First-principles data

compound, symmetry, method, result, measured
Bi2In2Te3Se2, "R-3m, no. 166", optB86b-vdW, theoretical least direct gap 0.15 eV, -
Na2(BF4)(BH4), "Amm2, no. 38", r2SCAN, theoretical least direct gap 6.80 eV, -
CsSrBrCl2, "I4/mcm, no. 140", HSE06, theoretical least direct gap 6.29 eV, -
CaB3C4N, "Amm2, no. 38", HSE06, theoretical least direct gap 1.73 eV; density 2.14 g/cm³, -
Sr2(C2HO4)2(C2O4)·2H2O, "P2_1/c, no. 14", HSE06, theoretical least direct gap 4.76 eV, -
YSbBr3Cl3, "R3, no. 146", HSE06+D3, theoretical least direct gap 4.29 eV; density 3.74 g/cm³; energy above competing phases 66 meV/atom, -
Hg2AsBr, "Pmma, no. 51", HSE06, theoretical least direct gap 1.22 eV, -
LaAlH6, "R-3m, no. 166", r2SCAN, theoretical least direct gap 3.51 eV, -
Rh2S3, "P2_1/m, no. 11", r2SCAN, theoretical least direct gap 0.63 eV, "Rh2S3 (orthorhombic, Pbcn): band gap = 0.8 eV (thermal gap)"
NaCaAlH6, "F-43m, no. 216", HSE06, theoretical least direct gap 3.21 eV, -
Tl2BaMo2O8, "R-3m, no. 166", HSE06, theoretical least direct gap 4.71 eV, -
Th2(CN2)N2, "P-3m1, no. 164", HSE06, theoretical least direct gap 3.14 eV; theoretical band gap with spin-orbit coupling 3.08 eV, -
YAgPo2, "P3m1, no. 156", HSE06, theoretical least direct gap 1.29 eV; density 7.33 g/cm³; energy above competing phases 33 meV/atom, -
Li7Mg4N5, "R3m, no. 160", HSE06, theoretical least direct gap 2.08 eV, -
Zn2P2S6, "C2/m, no. 12", HSE06+D3, theoretical least direct gap 3.51 eV; density 3.38 g/cm³; energy above competing phases -20 meV/atom, "density = 3.207 g/cm³ (monoclinic, calculated from lattice parameters, X-ray)"
NaAgAs2S4, C2, HSE06, theoretical least direct gap 1.78 eV, -
ZnHfN2, P3m1, r2SCAN, theoretical least direct gap 2.93 eV, -
GaSeCl, "P6_3mc, no. 186", HSE06+D3, theoretical least direct gap 3.40 eV; density 4.05 g/cm³; energy above competing phases 8 meV/atom, GaSeCl (phase not stated): density = 3.54 g/cm³
ZrICl3, "Pc, no. 7", HSE06+D3, theoretical least direct gap 3.32 eV; density 3.49 g/cm³; energy above competing phases 18 meV/atom, -
Cd4P2Se, "P4_2/nmc, no. 137", HSE06, theoretical least direct gap 0.69 eV, -
Tl2CdAs2Te5, "R3m, no. 160", r2SCANh, theoretical least direct gap 0.89 eV; density 7.12 g/cm³, -
LiHF2, R-3m, HSE06, theoretical least direct gap 10.51 eV, -
AgAlSiTe4, "Pc, no. 7", HSE06, theoretical least direct gap 2.09 eV; theoretical band gap with spin-orbit coupling 1.69 eV, -
pseudowollastonite (CaSiO3), "C2/c, no. 15", HSE06, theoretical least direct gap 6.54 eV, -
skutterudite CoSb3, -, HSE06, theoretical least direct gap 0.79 eV, "band gap = 0.03 eV (skutterudite, ultraviolet photoemission spectroscopy)"
La(CN2)F, Pmmm, HSE06, theoretical least direct gap 4.53 eV; density 3.19 g/cm³, -
BaSrTi2O6, "P6_3/mmc, no. 194", r2SCAN, theoretical least direct gap 2.21 eV, "BaSrTi2O6 (alloy, Pm-3m): smallest direct gap = 3.96 eV (film, optical transmittance)"
Cs2ZrCl6, Fm-3m, r2SCAN+rVV10, theoretical least direct gap 4.06 eV, "Cs2ZrCl6 (Fm-3m): optical gap = 4.77 eV (nanostructure, UV-visible absorption onset)"
ZnGeAsP, "P2, no. 3", HSE06, theoretical least direct gap 1.18 eV; density 4.74 g/cm³; energy above competing phases 12 meV/atom, -
BaIrTlH6, "F-43m, no. 216", HSE06, theoretical least direct gap 2.74 eV, -
Ba3Ir2H12, P-3m1, HSE06, theoretical least direct gap 4.50 eV, -
Mg2MoTe2Cl4, "P3m1, no. 156", HSE06, theoretical least direct gap 1.38 eV, -